{"compound": "AlCZr6", "space_group": "R-3, no. 148", "method": "r2SCAN meta-GGA", "volume [Å3/atom]": 20.5}
{"compound": "NiSi2V2", "space_group": "P4/mbm, no. 127", "method": "HSE06 hybrid DFT", "volume [Å3/atom]": 12.3}
{"compound": "MoRuTi2", "space_group": "Fm-3m, no. 225", "method": "mBEEF", "volume [Å3/atom]": 14.8}
{"compound": "As2BaTl2", "space_group": "R-3m, no. 166", "method": "DFT (PBEsol)", "volume [Å3/atom]": 31.2}
{"compound": "MgSO4", "space_group": "Cmcm", "experiment": "volume 10.96 Å³/atom (4 K, diffraction)", "method": "PET-OMAD-S (machine-learned potential)", "volume [Å3/atom]": 11.1}
{"compound": "As2In4NP", "space_group": "R3m, no. 160", "system": "+2% uniaxial strain parallel to [1-100]", "method": "r²SCAN+SOC", "volume [Å3/atom]": 24.5}
{"compound": "zirconium disilicide", "space_group": "Cmcm, no. 63", "system": "at 12 gigapascals", "experiment": "ZrSi2 (Cmcm) at ambient pressure: volume 16.71 Å³/atom (diffraction)", "method": "DFT-LDA", "volume [Å3/atom]": 14.9}
{"compound": "CoRuY2Zn", "space_group": "Imm2, no. 44", "method": "PET-OMat-S (machine-learned potential)", "volume [Å3/atom]": 19.3}
{"compound": "As2HfIr2Zr", "space_group": "P-4m2, no. 115", "method": "revPBE0", "volume [Å3/atom]": 19.0}
{"compound": "Ag2Cl6SnSr", "space_group": "R3, no. 146", "method": "r2SCAN meta-GGA", "volume [Å3/atom]": 27.7}
{"compound": "AlW", "space_group": "P4/mmm, no. 123", "method": "HSE06 hybrid DFT", "volume [Å3/atom]": 15.3}
{"compound": "Al3As4In3Sb2", "space_group": "Cm, no. 8", "method": "r2SCAN meta-GGA", "volume [Å3/atom]": 27.7}
{"compound": "LaSc5O9", "space_group": "Cm", "system": "-0.8% uniaxial strain along [010]", "method": "r2SCAN meta-GGA", "volume [Å3/atom]": 12.0}
{"compound": "calcium titanate-type magnesium aluminum oxide", "experiment": "MgAl2O4 (Fd-3m): volume 9.87 Å³/atom (diffraction)", "method": "GAM", "volume [Å3/atom]": 8.8}
{"compound": "Ti4IrAu", "space_group": "P4/mmm", "method": "PET-OMat-S (machine-learned potential)", "volume [Å3/atom]": 16.4}
{"compound": "HfMnPtRh", "space_group": "F-43m", "method": "DFT (PBEsol)", "volume [Å3/atom]": 15.7}
{"compound": "AlSi3Sr2", "space_group": "P-6m2, no. 187", "method": "r²SCAN+SOC", "volume [Å3/atom]": 23.9}
{"compound": "Be6OS5", "space_group": "P31m, no. 157", "system": "+1.6% (0001) biaxial strain", "method": "PET-MAD-S 1.6 (machine-learned potential)", "volume [Å3/atom]": 13.3}
{"compound": "As2TiVZr2", "space_group": "Immm, no. 71", "method": "DFT (PBEsol)", "volume [Å3/atom]": 16.7}
{"compound": "HfTaZn", "space_group": "Ima2, no. 46", "method": "MACE-MPA-0 (machine-learned potential)", "volume [Å3/atom]": 18.0}
{"compound": "Zr2InAlC", "space_group": "P4/mmm", "method": "DFT (PBEsol)", "volume [Å3/atom]": 17.0}
{"compound": "Li2HgSnSeTe3", "space_group": "Cm", "system": "+1.6% uniaxial strain along [010]", "method": "HSE06 hybrid DFT", "volume [Å3/atom]": 31.2}
{"compound": "MgZn5Se4Te2", "space_group": "P31m", "method": "r2SCAN meta-GGA", "volume [Å3/atom]": 25.3}
{"compound": "Ir5Rh", "space_group": "P4/mmm, no. 123", "method": "DFT (PBEsol)", "volume [Å3/atom]": 14.0}
{"compound": "Ca2Se5Si", "space_group": "Cm, no. 8", "method": "HSE06 hybrid DFT", "volume [Å3/atom]": 26.7}
{"compound": "CaO6PbSrZr", "space_group": "R3, no. 146", "method": "MACE-MPA-0 (machine-learned potential)", "volume [Å3/atom]": 14.6}
{"compound": "AgIn2NiBiSb", "space_group": "C2", "method": "r²SCAN+rVV10", "volume [Å3/atom]": 21.6}
{"compound": "MgSe", "space_group": "P42/mnm", "method": "r2SCAN meta-GGA", "volume [Å3/atom]": 27.4}
{"compound": "Mg2O6SiSn", "space_group": "R3, no. 146", "method": "DFT (PBEsol)", "volume [Å3/atom]": 10.0}
{"compound": "hexagonal chromium disilicide", "experiment": "volume 12.02 Å³/atom (diffraction)", "method": "PET-OMAD-S+D3(BJ) (machine-learned potential)", "volume [Å3/atom]": 11.2}
{"compound": "O12Ti6W", "space_group": "R-3, no. 148", "method": "DFT (PBEsol)", "volume [Å3/atom]": 10.2}
{"compound": "Ag2Ga2SeTe3", "space_group": "C2", "method": "HISS", "volume [Å3/atom]": 28.9}